DFT results

At the SOGGA level, tetragonal C1 N1 Nb1 Ti1 [P4mm, No. 99] shows a density of states N(E) averaged over approximately E_F ± 0.2 eV of 0.379 states/eV per atom.
At the GFN1-xTB (tight binding) level, tetragonal ordered Sn0.1Si0.9 [I-4, No. 82] (remark: without LO-TO splitting) shows a highest optical phonon frequency at Γ of 459 cm-1.
At the DFT-LDA level, rhombohedral potassium azide [R-3m, No. 166] (+4.5% shear strain between [1-100] and [11-20]) shows a strain energy per atom of 0.610 meV per atom and a shearing stress (τ) of 0.255 GPa.
At the HSE06 hybrid DFT level, MnAl [Pm-3m] shows a cell volume per atom of 15 Å³ per atom.
According to DFT (PBEsol), trigonal Ge2 S2 Sn1 Te1 [P3m1, No. 156] (remark: doubtful: it relaxed to a cell whose proportions differ from the given one's by over 8%) has a cell volume per atom of 23 Å³ per atom.
According to r2SCAN meta-GGA, tetragonal Cd1 Ga1 Zr4 [I422, No. 97] (-1% uniaxial strain along [110]) has an a-axis lattice constant of 6.902 Å, a c of 5.383 Å, a mass density of 7.085 g/cm^3, an avg. NN distance r_NN of 2.847 Å, a shortest center-to-vertex distance in the Ga coordination polyhedron of 2.691 Å and a maximum first-shell Ga–neighbour separation r_max of 2.959 Å.
According to HSE06 hybrid DFT, cubic Co4 Hf1 Pt1 [F-43m, No. 216] has a cell volume per atom of 14 Å³ per atom.
According to GAM, RbAlSi [P-6m2] has a C13 of 3.16 GPa, a C33 of 47.27 GPa, a C44 of 11.61 GPa, a Hill-averaged Poisson ratio of 0.216, an isotropic aggregate V_P of 4.986 km/s and a speed of sound (shear waves, polycrystal) of 3.000 km/s.
According to PBEsol+D3, trigonal Mg1 O6 Se1 Sn1 [P312, No. 149] has a cell volume per atom of 11 Å³ per atom.
According to HSE06 hybrid DFT, orthorhombic titanium monotelluride [Pnma, No. 62] has an enthalpy of formation of -0.8 eV/atom.
According to HSE12s, tetragonal Ag1 Au1 Sc1 [I4mm, No. 107] (-2% uniaxial strain along [110]) has a cell volume per atom of 18 Å³ per atom.
At the r2SCAN meta-GGA level, MnGaGe [Fmmm] shows a net spin moment of 1.0 μB per atom. When MnGaGe (P4/nmm) is measured, the saturation moment per atom is 0.5533 μB (4.2 K, saturation magnetization).
According to HSE06 hybrid DFT, tetragonal Cu2 Sn2 Zr1 [I4/mmm, No. 139] has a B_0 of 100 GPa.
At the HSE06 hybrid DFT level, monoclinic Cd1 Cu2 S1 Te3 Ti1 [Cm, No. 8] shows a calculated E_g (direct) of 1.308 eV and a hole eff. mass (directional harmonic avg.) of 0.446 mₑ.
At the GFN1-xTB (tight binding) level, hexagonal titanium monoxide [P-62m, No. 189] (-0.8% biaxial strain in the (10-10) plane) shows a cell volume per atom of 10 Å³ per atom. Experiment gives unstrained TiO (Fm-3m) a volume of 9.11 Å³/atom (diffraction).
At the rVV10 level, rhombohedral gallium(II) telluride [R-3m, No. 166] (+1.5% uniaxial strain along [11-20]) shows a calculated energy band gap of 0.0 eV. Experimentally, unstrained GaTe (layered, C2/m) has a band gap of 1.66 eV (300 K).